First-principles data

Task: estimate the DFT (LDA) result for TaMoCN [P31m, no. 157].
Answer: density of states within about 0.4 eV of the Fermi energy 0.207 states/eV per atom

Q: What does DFT (PBEsol) give for SnSi3 [P3m1] (+1.5% biaxial strain in the (0001) plane)?
A: The mean atomic volume is 23.8 Å³/atom.

Q: What does DFT (LDA) give for SnTaBa2O6 [P4/mmm, no. 123] (8 GPa)?
A: The density of states within about 0.2 eV of the Fermi energy is 0.268 states/eV per atom.

Q: What does TM give for AlGa2P2Sb [I-4m2, no. 119] (3 GPa)?
A: The mean atomic volume is 21.7 Å³/atom.

Q: What does DFT (PBEsol) give for Sc3Ga2N5 [R3m, no. 160] (fixed Ga2Al3N5 cell)?
A: The lowest ω_opt(Γ) (< 0 if imaginary) is -52.40 cm-1, the average high-frequency dielectric constant is 6.745, the mean long-wavelength refractive index is 2.597 and the birefringence Δn (n_e − n_o) is -0.040.

Q: What does PET-MAD-S 1.6+D3(BJ) (machine-learned potential) give for Mg4RbPAs2 [P4/mmm, no. 123]?
A: The C44 is 10.53 GPa, the Poisson's ratio (Hill) is 0.226, the longitudinal wave speed c_L in a polycrystal is 4.443 km/s, the transverse acoustic velocity v_T in polycrystalline form is 2.643 km/s and the Debye temperature Θ_D from the average sound velocity is 299.2 K.

Task: estimate the MS-B86bl result for cubic Pt3Zr (+0.75% biaxial strain parallel to (001)).
Answer: mean atomic volume 16.1 Å³/atom
Measurements on unstrained Pt3Zr (Pm-3m) find a volume of 15.88 Å³/atom (diffraction).

Q: What does SG4 give for NaK3Se4O10 [Pm, no. 6] (fixed K3NaS4O10 cell)?
A: The average high-frequency dielectric constant is 3.149 and the mean long-wavelength refractive index is 1.774.

Task: estimate the DFT (PBEsol) result for AgYBaSe3 [Cmcm, no. 63].
Answer: bulk modulus B 49 GPa

Task: estimate the r2SCAN+SOC result for InAgZr [Cmcm, no. 63].
Answer: density of states within about 0.4 eV of the Fermi energy 0.642 states/eV per atom

Q: What does HSEsol+SOC give for La4Mg3Ga [R-3m]?
A: The theoretical E_g is 0.00 eV.

Task: estimate the optB86b-vdW result for ThSe2Cl2 [C2/m] (+3% biaxial strain in the (001) plane).
Answer: theoretical E_g 0.98 eV

Task: estimate the RPA@r2SCAN result for V4C3 [Cmmm, no. 65].
Answer: ΔH_f -0.52 eV/atom

Q: What does optB88-vdW give for CsY2TlSe4 [P-6m2] (+0.5% uniaxial strain along [0001])?
A: The strain energy is 0.136 meV per atom and the tension-positive uniaxial stress is 0.305 GPa.

Q: What does DFT (PBEsol) give for GaInPSb [R3m, no. 160] (fixed InGaAsSb cell)?
A: The density of states within about 0.2 eV of the Fermi energy is 0.147 states/eV per atom.

Q: What does MACE-MPA-0 (machine-learned potential) give for Cd2Hg3S5 [R3m]?
A: The lowest ω_opt(Γ) (< 0 if imaginary) is 20.01 cm-1.

Task: estimate the DFT (r2SCAN) result for Sn2Ti2O7 [C2/m, no. 12].
Answer: ΔH_f -2.37 eV/atom

Q: What does r2SCAN0 give for ZnGaInO4 [R3m, no. 160] (-2% biaxial strain parallel to (0001))?
A: The theoretical smallest direct gap is 4.042 eV.
When unstrained ZnGaInO4 (R-3m) is measured, the band gap is 3.5 eV (single crystal).

Q: What does PET-OMat-S+D3(BJ) (machine-learned potential) give for P2S3 [Pnma, no. 62]?
A: The bulk modulus B is 23 GPa.

Task: estimate the evGW+BSE result for Cs2SiCl6 [Fm-3m, no. 225].
Answer: binding energy E_bind of the lowest momentum-direct exciton 1.836 eV, photon energy of the first optically allowed exciton resonance 6.211 eV and n_BSE(589 nm) 1.624

Q: What does r2SCAN+rVV10 give for Al3Ni [C2/m, no. 12] (ε = +2% along [100], all other strain components zero)?
A: The density of states within about 0.2 eV of the Fermi energy is 0.455 states/eV per atom and the average v_F is 6.859 10⁵ m/s.

Q: What does HSE06+BSE give for beta-cristobalite SiO2 [I-42d] (+2% uniaxial strain along [100])?
A: The binding energy E_bind of the lowest momentum-direct exciton is 1.328 eV and the n_BSE(589 nm) is 1.512.
In experiments on unstrained SiO2 (amorphous), the refractive index is 1.46 (glass). In experiments on unstrained SiO2 (α-quartz, P3121), the exciton binding energy is 0.6 eV (single crystal, approximate, absorption edge minus first exciton peak).

Q: What does DFT (PBEsol) give for ZnSeF [C2] (remark: without LO-TO splitting)?
A: The highest Γ-point phonon frequency is 493 cm-1.

Q: What does DFT (r2SCAN) give for LaBiO2Se [P21/m]?
A: The lowest ω_opt(Γ) (< 0 if imaginary) is 60.44 cm-1, the average high-frequency dielectric constant is 6.500 and the mean long-wavelength refractive index is 2.550.